First-principles data

GW (G0W0@PBE) predicts that tetragonal AlInP$_{2}$ (P$\bar{4}$m2) (-1.5% biaxial strain in the (001) plane, other dimensions held) (remark: doubtful: the step to a band edge, which was taken from another method's bands, may not hold here) has a theoretical minimum direct band gap of 2.384 eV. Measurements on Al0.5In0.5P (alloy, F-43m) find a smallest direct gap of 2.61 eV (film, 6e+17 carriers per cm³, p-type cladding layer in laser structure, photoreflectance). SCAN predicts that InGaAl2O6 (R3) (+1.2% biaxial strain in the (0001) plane) has a theoretical minimum direct band gap of 3.539 eV. HSE06 gives wurtzite GaN (P63mc) a theoretical minimum direct band gap of 3.243 eV. Experiment gives GaN (P63mc) a band gap of 3.4 eV (bulk). r2SCAN predicts that HfSi2N4 (Cc) has a theoretical minimum direct band gap of 2.472 eV. LDA predicts that Ca2SrSnF8 (P4mm) has a theoretical minimum direct band gap of 3.763 eV. RPBE gives NaSnP (P63mc) (+3% biaxial strain in the (10-10) plane) a theoretical minimum direct band gap of 0.710 eV. revPBE gives tetragonal Mg$_{2}$GeSiP$_{4}$ (I$\bar{4}$) (at 10 GPa) a theoretical minimum direct band gap of 0.396 eV. B3LYP gives orthorhombic Sc$_{4}$Li$_{12}$SO$_{11}$ (Amm2) (on the lattice of Li12Mn4SO11) (remark: doubtful: the step to a band edge, which was taken from another method's bands, may not hold here) a theoretical minimum direct band gap of 1.609 eV. PBEsol gives tetragonal Sn$_{2}$PbBaO$_{6}$ (P4/mmm) a theoretical minimum direct band gap of 1.143 eV. HSE06@PBE predicts that rhombohedral TaLiO$_{3}$ (R$\bar{3}$c) (at 16 GPa) has a theoretical minimum direct band gap of 5.420 eV. Measurements on TaLiO3 (R3c) at ambient pressure find a smallest direct gap of 4.9 eV (298 K). rev-vdW-DF2 predicts that orthorhombic Ge$_{3}$SO$_{6}$ (Cmcm) (at 4 GPa) has a theoretical minimum direct band gap of 2.743 eV. HSE06 predicts that Lu2Si2O7 (C2/m) has a theoretical minimum direct band gap of 6.561 eV. In the lab, Lu2Si2O7 (C2/m) shows an optical gap of 7.15 eV (10 K, exciton peak in synchrotron VUV luminescence excitation).